Task: estimate the DFT-r2SCAN result for Ti5NbC3N3 (Cm) (-2.4% uniaxial strain along [100]).
Answer: volume 9.9 Å3/atom

Q: What does PET-MAD-S 1.6 (machine-learned potential) give for sulvanite-type copper tantalum sulfide?
A: The volume is 20.8 Å3/atom.

Q: What does DFT-PBE give for GeSi2O6 (C2, #5) (-2% uniaxial strain along [001])?
A: The volume is 13.5 Å3/atom.

Q: What does PET-OMat-S (machine-learned potential) give for NiPd (P-3m1) (-2.25% uniaxial strain along [1-100])?
A: The volume is 13.2 Å3/atom.

Q: What does DFT-PBEsol give for Ir3Cr (Pm-3m, #221)?
A: The volume is 13.5 Å3/atom.

Q: What does PET-OMat-S (machine-learned potential) give for HfTi3CN3 (Amm2, #38) (+1.5% biaxial strain in the (100) plane)?
A: The volume is 10.6 Å3/atom.

Q: What does DFT-PBEsol give for Al2Ga3InAs6 (P3m1, #156) (+1% biaxial strain in the (11-20) plane)?
A: The volume is 24.0 Å3/atom.

Q: What does DFT-PBEsol give for ordered VSe0.5S0.5 (P-6m2, #187)?
A: The volume is 13.9 Å3/atom.

Q: What does DFT-PBEsol give for SnPbS2 (Fd-3m, #227)?
A: The volume is 24.6 Å3/atom.

Q: What does PET-OMat-S (machine-learned potential) give for bismuth oxytelluride (I4/mmm, #139)?
A: The volume is 20.8 Å3/atom.

Task: estimate the DFT-PBE result for Ti2ZrPb3O9 (P4mm, #99) (+1% uniaxial strain along [110]).
Answer: volume 14.3 Å3/atom

Q: What does DFT-PBEsol give for Mn3LiKO6 (C2, #5) (at 4 GPa)?
A: The volume is 11.0 Å3/atom.

Task: estimate the PBE+SOC result for Al2LuYO6 (I-42m, #121) (at 20 GPa).
Answer: volume 9.4 Å3/atom

Task: estimate the PET-OMat-S (machine-learned potential) result for MoGeC2 (P63mc, #186) (at 6 GPa).
Answer: volume 12.3 Å3/atom

Task: estimate the PET-OMat-S (machine-learned potential) result for ordered PtGe0.5Si0.5 (Pmn21, #31) (+0.5% biaxial strain in the (010) plane).
Answer: volume 16.1 Å3/atom

Task: estimate the DFT-PBEsol result for Hg2Sb2Te5 (P3m1, #156) (P3m1 order with 29% unlike pairs).
Answer: volume 29.2 Å3/atom

Q: What does DFT-PBEsol give for TaAs (F-43m)?
A: The volume is 23.6 Å3/atom.

Q: What does DFT-PBEsol give for BiO2 (Fm-3m)?
A: The volume is 13.5 Å3/atom.
In experiments on BiO2 (P21/m), the volume is 23.80 Å³/atom (298 K, diffraction).

Q: What does revPBE+D3(BJ) give for AlCuSSe (R3m, #160)?
A: The volume is 19.4 Å3/atom.

Task: estimate the DFT-PBEsol result for Sn2SeO3 (R-3m, #166).
Answer: volume 17.0 Å3/atom

Q: What does WC give for chalcopyrite CuInSe2 (I-42d)?
A: The volume is 24.8 Å3/atom.
Experiment gives CuInSe2 (I-42d) a volume of 24.30 Å³/atom (293 K, diffraction).

Task: estimate the DFT (LDA) result for Mn7CuC2 (P4/mmm, #123) (remark: doubtful).
Answer: volume 10.1 Å3/atom

Task: estimate the PET-MAD-S 1.6 (machine-learned potential) result for ZrSrAs2 (R-3m, #166).
Answer: volume 25.0 Å3/atom

Task: estimate the PET-MAD-S 1.6 (machine-learned potential) result for ZrSiC2 (P63mc, #186).
Answer: volume 13.5 Å3/atom

Q: What does vdW-DF-C09 give for VWO4 (P-6m2, #187)?
A: The volume is 10.8 Å3/atom.

Q: What does PET-OMat-S (machine-learned potential) give for Li2GeTeO6 (R3) (-1% biaxial strain in the (11-20) plane)?
A: The volume is 9.6 Å3/atom.

Task: estimate the DFT-PBE result for ordered Hf0.5Zr0.5O2 (R-3m, #166).
Answer: volume 11.0 Å3/atom

Q: What does Stillinger-Weber (force field) give for Cd3S2Se (I-4m2, #119)?
A: The volume is 25.8 Å3/atom.

Q: What does DFT-PBEsol give for ordered Ta0.5Nb0.5I4 (P422, #89)?
A: The volume is 43.9 Å3/atom.

Task: estimate the PET-MAD-S 1.6 (machine-learned potential) result for TaNbCN (R3m).
Answer: volume 11.1 Å3/atom

Q: What does PET-OMat-S (machine-learned potential) give for Al5GaN6 (P-6m2, #187)?
A: The volume is 10.2 Å3/atom.

Q: What does DFT (LDA) give for ZrTi2Zn2Sn2 (Fmmm) (-1% biaxial strain in the (010) plane)?
A: The volume is 17.2 Å3/atom.